Computed values

## SrLaNiO4 (100) in #107, thickness t = 9.5 Å
AM05 results
net magnetic moment: 0.12 μB/atom

## hafnium(IV) nitride (001) in #12, thickness t = 5.4 Å
HSE06 results
calculated smallest direct gap: 3.139 eV
experimental value: bulk Hf3N4 (I-43d): band gap = 1.8 eV (at an unstated temperature, by x-ray absorption and emission)

## InGa4Al (100) in #12, thickness t = 13.5 Å
PET-OMAD-S (machine-learned potential) results
surface energy: 0.53 J/m2

## SrBe2PAs (100) in #107, thickness t = 5.6 Å
HSE06 results
remark: doubtful: the cells may differ in a second way, such as a distortion that only some of them made, so their differences needn't come from the stated change
calculated band gap: 0.27 eV

## Al2B2P3As in P3m1, (11-20) surface, 5.3 Å film
PET-MAD-S 1.6 (machine-learned potential) results
surface energy: 0.62 J/m2

## NaLi2Rh3S6 in R-3
r²SCAN results
remark: doubtful
mean electron effective mass: 0.61 m_e

## monoclinic scandium oxyfluoride (010) in #14, thickness t = 7.7 Å
r²SCAN results
surface energy: 2.22 J/m2

## BaSrSi in F-43m, (110) surface, 10.9 Å film
HSE06 results
calculated smallest direct gap: 0.614 eV